{"formula": "GeSc2Te4", "sg": "I-4m2", "case": "ε_biax = +0.8% in the (001) plane", "xc": "DFT (PBEsol)", "unit-cell edge length a [angstrom]": 5.878, "lattice parameter c [angstrom]": 11.52, "mass density [g/cm³]": 5.616, "mean nearest-neighbour distance [angstrom]": 2.878, "shortest center-to-vertex distance in the Sc coordination polyhedron [angstrom]": 2.845, "d_max from Sc to its first coordination shell [angstrom]": 2.939}
{"formula": "Ru", "sg": "I4/mmm", "xc": "DFT (PBEsol)", "electronic density of states near the Fermi level (within about 0.4 eV) [states/eV per atom]": 1.992}
{"formula": "wurtzite gallium nitride", "case": "ε_biax = +2% in the (0001) plane", "xc": "DFT (PBEsol)", "calculated Eg^dir [eV]": 1.666, "lab value": "unstrained GaN (P63mc): band gap = 3.44 eV (direct)"}
{"formula": "ordered Ba2Hf0.5Zr0.5PbO6", "sg": "Cmmm", "case": "cell parameters taken from Ba4HfZrTi2O12", "xc": "DFT (PBE)", "calculated energy band gap [eV]": 1.06}
{"formula": "PdNiTe4", "sg": "P2/m", "case": "+1.5% biaxial strain in the (001) plane", "xc": "PBE+D3(BJ)", "unit-cell edge length a [angstrom]": 5.149, "b-axis lattice constant [angstrom]": 3.989, "lattice parameter c [angstrom]": 6.787, "mass density [g/cm³]": 8.048, "mean nearest-neighbour distance [angstrom]": 2.611, "shortest center-to-vertex distance in the Pd coordination polyhedron [angstrom]": 2.698}
{"formula": "LaCo9Zn2", "sg": "R-3m", "xc": "DFT (PBE)", "largest local magnetic moment (spin contribution) [Bohr magnetons]": 1.590}
{"formula": "MgTiN2", "sg": "P6_3/mmc", "xc": "SevenNet-l3i5 (machine-learned potential)", "second-order elastic constant C11 [GPa]": 336.1, "second-order elastic constant C12 [GPa]": 198.8, "second-order elastic constant C13 [GPa]": 21.15, "second-order elastic constant C33 [GPa]": 444.8, "second-order elastic constant C44 [GPa]": -12.13}
{"formula": "TaNb6C7", "sg": "P-6m2", "xc": "PET-MAD-S 1.6 (machine-learned potential)", "second-order elastic constant C44 [GPa]": 17.37}
{"formula": "K2PbCuCl6", "sg": "Fm-3m", "xc": "BLYP", "remark": "doubtful", "electronic density of states near the Fermi level (within about 0.2 eV) [states/eV per atom]": 0.199}
{"formula": "GeBi2Te4", "sg": "R-3m", "xc": "DFT-LDA", "volume per atom [A^3/atom]": 31.2, "lab value": "volume = 29.61 Å³/atom (diffraction)"}
{"formula": "PtNi3Si4", "sg": "Pm", "case": "ε_biax = -1.2% in the (010) plane", "xc": "GFN1-xTB (tight binding)", "remark": "doubtful: it relaxed to a cell whose proportions differ from the given one's by over 8%", "E(ε) − E(0) [meV per atom]": 1.380, "average of the two in-plane principal stresses (tension taken as positive) [GPa]": -1.392}
{"formula": "Ti4Ta3VC8", "sg": "C2/m", "case": "-1.2% uniaxial strain along [001]", "xc": "r2SCAN meta-GGA", "unit-cell edge length a [angstrom]": 10.72, "b-axis lattice constant [angstrom]": 6.195, "lattice parameter c [angstrom]": 5.284, "mass density [g/cm³]": 8.839, "mean nearest-neighbour distance [angstrom]": 2.161, "shortest center-to-vertex distance in the Ta coordination polyhedron [angstrom]": 2.183}
{"formula": "ScPb2NbO6", "sg": "Amm2", "case": "-1% biaxial strain in the (100) plane", "xc": "DFT (PBE)", "E(ε) − E(0) [meV per atom]": 1.508, "average of the two in-plane principal stresses (tension taken as positive) [GPa]": -1.473}
{"formula": "Sr2CaGa3Sn3H3", "sg": "R3", "case": "cell parameters taken from Sr2CaGa3Ge3H3", "xc": "PW91", "calculated energy band gap [eV]": 0.00}
{"formula": "Ga3B3N5P", "sg": "P-6m2", "xc": "rev-vdW-DF2", "mass density [g/cm³]": 3.462, "mean nearest-neighbour distance [angstrom]": 1.753, "unit-cell edge length a [angstrom]": 3.036, "lattice parameter c [angstrom]": 20.59, "⟨dNN⟩ (Ga site, 3-fold coordination) [angstrom]": 1.753}
{"formula": "ordered W0.75Mo0.25O3", "sg": "I4mm", "xc": "PW91", "remark": "doubtful: it includes the strain energy of another functional's geometry", "E_form [eV atom⁻¹]": -2.16}
{"formula": "indium phosphide (InP)", "sg": "P6_3mc", "case": "P = 10 GPa", "xc": "r2SCAN+D4", "frequency of the lowest Γ-point optical mode (negative values denote imaginary frequencies) [cm⁻¹]": 36.15, "⟨ε∞⟩": 8.666, "lab value": "InP (cubic, F-43m) at ambient pressure: electronic permittivity = 9.9"}
{"formula": "SnOS", "sg": "P2_13", "xc": "DFT-LDA", "volume per atom [A^3/atom]": 15.3}
{"formula": "B2NP", "sg": "P3m1", "case": "at 2 GPa", "xc": "DFT-LDA", "electronic density of states near the Fermi level (within about 0.4 eV) [states/eV per atom]": 0.224}
{"formula": "LaLuNb2O8", "sg": "C2", "xc": "MS2", "remark": "doubtful: it includes the strain energy of another functional's geometry", "E_form [eV atom⁻¹]": -3.20}
{"formula": "Ga3PAsSb", "sg": "P3m1", "case": "ε_biax = -0.75% in the (0001) plane", "xc": "DFT-LDA", "volume per atom [A^3/atom]": 22.9}
{"formula": "WC-type molybdenum phosphide", "case": "ε_biax = -0.8% in the (0001) plane", "xc": "DFT-LDA", "remark": "without LO-TO splitting", "top zone-centre optical mode [cm⁻¹]": 426, "lab value": "unstrained MoP (P-6m2): highest zone-centre phonon = 409 cm⁻¹ (single crystal, Raman at room temperature)"}
{"formula": "PbSiGe2", "sg": "Pmm2", "xc": "DFT (PBEsol)", "volume per atom [A^3/atom]": 26.0}
{"formula": "cubic PbHfO3", "sg": "Pm-3m", "xc": "TASK", "calculated energy band gap [eV]": 3.88, "lab value": "PbHfO3 (perovskite, Pbam): band gap = 3.4 eV (optical measurement)"}